[MACE-MPA-0 (machine-learned potential)] KAl₂NbO₆ (C2/m): formation energy = -2.69 eV/atom
[hybrid DFT (HSE06)] wurtzite indium monoarsenide (P6₃mc), (0001) biaxial strain, ε = -1.5%: calculated smallest direct gap = 0.494 eV; vs expt.: InAs (wurtzite, P63mc): band gap = 0.44 eV (nanostructure, 300 K, polarized photocurrent spectroscopy)
[TASK] cubic potassium tetrahydridoborate (F-43m): calculated smallest direct gap = 8.897 eV
[DFT-PBEsol] Ga₃Al₃P₂As₄ (P3m1): bulk modulus = 75 GPa
[r2SCAN+rVV10] CoNiW₂As₄ (P-3m1): formation energy = -0.14 eV/atom
[evGW0@r2SCAN] Ba₂NF (R-3m), at 2 GPa: calculated band gap = 1.92 eV
[HSE06+D3(BJ)] AsP₅ (Cm): calculated band gap = 0.39 eV
[HLE17] GaBrCl₂ (P1), cell parameters taken from InBrCl₂: calculated smallest direct gap = 3.003 eV
[PET-OMat-S (machine-learned potential)] manganese hexafluorozirconate (R-3): volume = 17.9 Å³/atom
[DFT (r2SCAN)] SrNb2O6 (Pbam): formation energy = -3.11 eV/atom
[DFT-PBEsol] Rb₃TaSe₂Po₂ (Fmm2): formation energy = -0.79 eV/atom
[DFT-PBEsol] Al₅N₂As₃ (Cm): volume = 16.7 Å³/atom